First-principles data

[HISS] Ir1 Mo1 Ru5 W1 (Amm2): volume per atom = 13.7 A^3/atom
[GGA-PBEsol] Ca1 Mn1 P2 Rh1 (I-4m2): volume per atom = 14.9 A^3/atom
[OFR2] Cu2 H1 P1 S4 (P1): volume per atom = 16.4 A^3/atom
[PET-MAD-S 1.6 (machine-learned potential)] Al4 P1 Sb3 (P-43m): volume per atom = 27.0 A^3/atom
[GGA-PBEsol] Au2 Se4 Si1 Sr1 (I222): volume per atom = 25.4 A^3/atom
[GGA-PBEsol] BaIrPtS6 (P312): volume per atom = 24.6 A^3/atom
[rVV10] As1 Cl1 Se1 (P3m1): volume per atom = 24.7 A^3/atom
[rVV10] Br2 I4 Mg2 Mn1 (C2/m): volume per atom = 32.1 A^3/atom
[MACE-MPA-0 (machine-learned potential)] Ge3 Mg4 Sr1 (P4/mmm): volume per atom = 22.9 A^3/atom
[HSE] ZrPtNi4 (F-43m): volume per atom = 12.6 A^3/atom
[rVV10] S10 Sn2 Ti2 Zr1 (C2/m): volume per atom = 22.3 A^3/atom
[PET-OMat-S (machine-learned potential)] Bi2 Cd1 K2 Na2 Sb2 Zn3 (Cm): volume per atom = 30.8 A^3/atom
[PET-OMAD-S (machine-learned potential)] V4Mo3 (R-3m): volume per atom = 13.9 A^3/atom
[r²SCAN] Cu5 Mg1 (C2/m): volume per atom = 12.4 A^3/atom
[GGA-PBEsol] Eu1 Ga1 (C2/m): volume per atom = 23.9 A^3/atom; vs experimental value: Eu1 Ga1 (P-1): volume = 27.53 Å³/atom (diffraction)
[GGA-PBEsol] Ge2 Ni2 Ti1 Zr1 (P-4m2): volume per atom = 15.5 A^3/atom
[GGA-PBEsol] Au5 Ca1 Mg1 (I-4m2): volume per atom = 18.9 A^3/atom
[DFT-LDA] Br1 Cl3 Na4 (Pm-3m): volume per atom = 21.8 A^3/atom
[MACE-MPA-0 (machine-learned potential)] PtPdNi2Si4 (Pm): volume per atom = 13.5 A^3/atom
[r²SCAN] Al5 Co4 Mn1 (P4/mmm) (remark: doubtful): volume per atom = 11.7 A^3/atom
[SevenNet-0 (machine-learned potential)] Co1 F16 Mg4 Ni1 Zn2 (P-1): volume per atom = 11.7 A^3/atom
[HSE] Al2 Cu4 Ga1 In1 S8 (Amm2): volume per atom = 19.3 A^3/atom
[r²SCAN+SOC] C5 Nb2 Ti3 (C2/m): volume per atom = 10.6 A^3/atom
[GGA-PBEsol] Ag1 Cs3 F4 (Immm): volume per atom = 23.6 A^3/atom